First-principles data

compound & symmetry & system & functional & remark & result & experimental value \\
\hline
Be3Cd2STe4 & Cm & - & MACE-MPA-0 (machine-learned potential) & - & bulk elastic modulus 49 GPa & - \\
MoAu5 & Cmmm & - & SevenNet-0 (machine-learned potential) & not the ground state & bulk elastic modulus 139 GPa & - \\
In2Au3As5 & R3m & on the lattice of In2Au3Sb5 & DFT-PBEsol & - & lowest zone-center optical phonon frequency (negative if imaginary) 16.36 cm-1 & - \\
ordered Mg0.25Cd0.5Hg0.25Te & P-42m & P = 3 GPa & SG4 & - & V/N 31.9 Å3/atom & - \\
InBiO4 & Cmmm & (001) in-plane biaxial strain of -1.5% & r²SCAN+D3(BJ) & - & V/N 13.0 Å3/atom & - \\
ordered Sn0.25Si0.75 & Cmcm & (001) in-plane biaxial strain of -3% & DFT (r2SCAN) & - & a-axis length 7.908 Å; b-axis length 11.18 Å; length of lattice vector c 4.075 Å; mass density 3.743 g/cm³; average distance from each atom to its closest neighbor 2.412 Å; smallest first-neighbour distance of tin 2.478 Å & - \\
Ba2AlBiO6 & Fm-3m & - & hybrid DFT (HSE06) & - & average electron effective mass 0.19 mₑ & - \\
Ag4Zn2Ga & Cmmm & - & HSE03 & - & electronic DOS in a window of about ±0.2 eV centered on the Fermi energy 0.232 states/eV per atom & - \\
SrTiF6 & R-3 & - & DFT-PBEsol & doubtful & hole effective mass m_h* harmonically averaged over directions 6.215 mₑ & - \\
TiPtCu2 & P4/mmm & - & DFT (r2SCAN) & - & electronic DOS in a window of about ±0.2 eV centered on the Fermi energy 1.240 states/eV per atom; ⟨v_F⟩ 2.525 10⁵ m/s & - \\
NaLi2AcP2 & P-3m1 & (0001) in-plane biaxial strain of -4.5% & DFT (r2SCAN) & - & strain perpendicular to the (0001) plane 2.645 % & - \\
BN & P-6m2 & - & rev-vdW-DF2 & - & calculated E_g (direct) 4.402 eV & BN (hexagonal layered, P63/mmc): smallest direct gap = 6.36 eV (film, 300 K, photocurrent excitation spectroscopy) \\